ScRh4In3 (R-3m), +4.5% shear strain between [1-100] and [0001] by HSE06 -> energy relative to the unstrained cell 7.522 meV/atom, shear stress 3.299 GPa
TiAl3-type VPt<sub>3</sub> by r2SCAN -> formation energy -0.5 eV per atom; vs expt.: formation enthalpy = -110 kJ/mol (direct synthesis calorimetry at 1473 K)
AgGaS2 (R-3m), +2.25% shear strain between [11-20] and [1-100] by evGW0@r2SCAN -> calculated band gap 1.8 eV; vs expt.: unstrained AgGaS2 (I-42d): band gap = 2.62 eV (298 K)
Sr<sub>2</sub>ZrTiO<sub>6</sub> (P4/mmm) by DD-r2SCANH -> onset of strong absorption (10 per μm) 5.039 eV, reflectance at 589 nm 12.25 %, refractive index at 589 nm 2.077, extinction coefficient at 589 nm 0.000, refractive index at 193 nm 1.988, extinction coefficient at 193 nm 1.013
CmS2 (P21/m), -1.6% uniaxial strain along [001] by PBEsol -> highest zone-centre vibration of the computed cell 306.8 cm⁻¹, largest spin moment on one atom 6.528 μB, energy relative to the unstrained cell 2.162 meV/atom, uniaxial stress, positive in tension -2.260 GPa
MgS (P63mc), started as P63mc by PBEsol -> bulk modulus 58 GPa; vs expt.: MgS (Fm-3m): bulk modulus = 78.9 GPa
V<sub>4</sub>ZnSnC<sub>2</sub> (P-6m2) by PET-OMat-S (machine-learned potential) -> lowest optical phonon at the zone centre (negative if imaginary) 83.30 cm⁻¹
Sn<sub>6</sub>SSe<sub>3</sub>Te<sub>2</sub> (P3m1) by PET-OMAD-S (machine-learned potential) -> shear modulus (Hill average) 25.02 GPa, Young's modulus (Hill average) 64.06 GPa, elastic constant C11 79.39 GPa, elastic constant C12 25.38 GPa, elastic constant C13 40.13 GPa, elastic constant C33 67.49 GPa
Ta<sub>2</sub>Co<sub>2</sub>Al (P4/mbm), +3% biaxial strain in the (001) plane by r2SCAN -> volume 15 Å³ per atom
Sr<sub>4</sub>AuZn<sub>3</sub> (Pmm2), -2% biaxial strain in the (001) plane by PET-MAD-S 1.6 (machine-learned potential) -> energy relative to the unstrained cell 1.192 meV/atom, mean in-plane stress, positive in tension -0.350 GPa
CaNbVO<sub>6</sub> (Cm), +4.5% shear strain between [010] and [100] by r2SCAN -> onset of strong absorption (10 per μm) 3.063 eV, refractive index at 589 nm 2.410, extinction coefficient at 589 nm 0.000, refractive index at 193 nm 2.041
Sc<sub>8</sub>AlInBi<sub>2</sub>N<sub>4</sub> (Imm2), +2% biaxial strain in the (001) plane by r2SCAN -> longest distance from In to its first shell of neighbours 3.387 Å, strain normal to the (001) plane -1.234 %
Ca2NiN2 (C2/m), +0.5% uniaxial strain along [010] by r2SCAN -> density of states within about 0.2 eV of the Fermi level 0.245 states/eV per atom
CaCdMo<sub>2</sub>O<sub>8</sub> (I-4) by vdW-DF-C09 -> electron effective mass 1.10 electron masses
Mg<sub>2</sub>Pt<sub>9</sub>Ir (P4/mmm) by LDA -> density of states within about 0.4 eV of the Fermi level 0.983 states/eV per atom
Ba<sub>3</sub>GeO<sub>4</sub> (P4/mmm) by r2SCAN -> hole mass (harmonic mean over directions) 0.410 m_e, median energy of the optical transitions 5.442 eV